Calculated properties

Q: What does PET-OMat-S (machine-learned potential) give for AlInB2Sb4 (P-4m2) (-2% biaxial strain in the (110) plane)?
A: The energy relative to the unstrained cell is 6.426 meV/atom and the mean in-plane stress, positive in tension is -2.018 GPa.

Q: What does PET-OMat-S+D3(BJ) (machine-learned potential) give for PtNa2O6 (R-3)?
A: The volume is 11.4 Å³ per atom.

Task: estimate the PET-OMat-S (machine-learned potential) result for δ-HfN ((001) plane strained biaxially by -1.5%, remaining dimensions unchanged).
Answer: lowest optical phonon at the zone centre (negative if imaginary) 477.3 cm⁻¹

Q: What does MACE-MPA-0+D3(BJ) (machine-learned potential) give for Ti3SrBa2O9 (Cm) ((001) plane strained biaxially by +1%, remaining dimensions unchanged)?
A: The energy relative to the unstrained cell is 2.517 meV/atom and the mean in-plane stress, positive in tension is 3.043 GPa.

Q: What does r2SCAN give for In2NSb (P-4m2) (at a pressure of 3 GPa)?
A: The volume is 23.1 Å³ per atom.

Q: What does PBE give for NiTiSi (F-43m)?
A: The lowest optical phonon at the zone centre (negative if imaginary) is 295.0 cm⁻¹.

Task: estimate the rev-vdW-DF2 result for HfSSe (P3m1) (-3.6% biaxial strain in the (0001) plane).
Answer: lowest optical phonon at the zone centre (negative if imaginary) 103.0 cm⁻¹

Q: What does PET-OMat-S (machine-learned potential) give for NaKH2S2 (Pm) (-1.5% biaxial strain parallel to (001))?
A: The energy relative to the unstrained cell is 0.477 meV/atom and the mean in-plane stress, positive in tension is -0.262 GPa.

Q: What does PBEsol give for VTi (I41/amd)?
A: The volume is 14.6 Å³ per atom.

Q: What does r2SCAN give for In (Im-3m)?
A: The density of states within about 0.4 eV of the Fermi level is 0.454 states/eV per atom.

Task: estimate the LDA result for WTaSe4 (Pmmn) (uniaxial strain ∥ [001]: +1%) (remark: doubtful).
Answer: density of states within about 0.4 eV of the Fermi level 0.464 states/eV per atom

Q: What does PBE+D3(BJ) give for MoWS4 (P-3m1)?
A: The calculated smallest direct gap is 1.526 eV.
As measured, Mo0.5W0.5S2 (alloy, 2H, P63/mmc) has a smallest direct gap of 1.94 eV (80 K, reflectance spectroscopy).

Q: What does SevenNet-l3i5 (machine-learned potential) give for CoCrF4 (Cmmm)?
A: The volume is 12.6 Å³ per atom.

Task: estimate the SevenNet-0 (machine-learned potential) result for AlBiLa2O6 (P4/mmm).
Answer: volume 14.4 Å³ per atom

Q: What does HSE06@PBE give for ZnMgSe2 (P3m1)?
A: The calculated band gap is 2.55 eV.

Task: estimate the PBEsol result for InTaScAs (Pmmn).
Answer: formation energy -0.29 eV per atom

Task: estimate the EDIP (force field) result for 4H-SiC (-1% biaxial strain parallel to (11-20)).
Answer: energy relative to the unstrained cell 3.192 meV/atom and mean in-plane stress, positive in tension -4.961 GPa

Task: estimate the PBE result for Al2GaCaAs (P3m1) (uniaxial strain ∥ [0001]: -1%).
Answer: volume 22.3 Å³ per atom

Task: estimate the optB88-vdW result for TiN.
Answer: bulk modulus 280 GPa
In experiments on it, the bulk modulus is 325 GPa (cubic).

Task: estimate the PBE+U result for Sr2Ni2GeO7 (P21).
Answer: volume 14.9 Å³ per atom

Task: estimate the WC result for PbHgSSe (Pmm2).
Answer: calculated band gap 0.25 eV

Task: estimate the PBEsol result for Zr4AlGe (P-6m2).
Answer: formation energy -0.52 eV per atom

Q: What does r2SCAN give for antifluorite Mg2Sn (Fm-3m) (at 3 GPa)?
A: The lowest optical phonon at the zone centre (negative if imaginary) is 214.9 cm⁻¹.

Task: estimate the SevenNet-0 (machine-learned potential) result for ZnMgTe2 (P4/mmm).
Answer: shear modulus (Hill average) 23.05 GPa, Young's modulus (Hill average) 61.13 GPa, elastic constant C11 90.42 GPa, elastic constant C12 45.93 GPa, elastic constant C13 41.36 GPa and elastic constant C33 89.65 GPa

Q: What does r2SCAN give for ScSbSTe2 (R3m)?
A: The calculated smallest direct gap is 0.501 eV.

Q: What does HSE06 give for NbTiBaKO6 (F-43m)?
A: The calculated band gap is 2.93 eV.

Q: What does PBEsol give for GeSi2O6 (C2) (+1.2% biaxial strain parallel to (001))?
A: The calculated band gap is 4.70 eV.

Q: What does LDA give for CrWTaC (P-3m1) (uniaxial strain ∥ [0001]: -2.4%)?
A: The lattice constant a is 2.993 Å, the lattice constant c is 12.80 Å, the density is 14.34 g/cm³, the mean distance to the nearest neighbour is 2.244 Å, the shortest distance from Cr to its first shell of neighbours is 2.564 Å and the longest distance from Cr to its first shell of neighbours is 2.993 Å.

Task: estimate the PBEsol result for AlInCd2O5 (P63/mmc).
Answer: mean electron effective mass 0.18 electron masses

Task: estimate the SevenNet-l3i5 (machine-learned potential) result for Co6MoZr (Pmm2).
Answer: bulk modulus 175 GPa

Q: What does r2SCAN give for Nb5ZrN6 (Cmmm) (at a pressure of 3 GPa)?
A: The lattice constant a is 4.406 Å, the lattice constant b is 13.34 Å, the lattice constant c is 4.436 Å, the density is 8.146 g/cm³, the mean distance to the nearest neighbour is 2.182 Å and the shortest distance from N to its first shell of neighbours is 2.155 Å.

Task: estimate the PET-OMat-S (machine-learned potential) result for cinnabar HgTe.
Answer: formation energy -0.11 eV per atom
Experiment gives HgTe (F-43m) a formation enthalpy of -0.176 eV/atom (298 K).